Ba2HfTiO6 [#225] | r²SCAN+rVV10 | mean atomic volume 13 A^3/atom
SnP2S6 [R3] | r²SCAN+rVV10 | mean atomic volume 23 A^3/atom
RbEr2Cu3Se5 [Cmcm] | r2SCAN meta-GGA | mean atomic volume 23 A^3/atom [measured: volume = 22.87 Å³/atom (diffraction)]
Bi24NbSb7S48 [#1], without spin polarization | r²SCAN+rVV10 | mean atomic volume 26 A^3/atom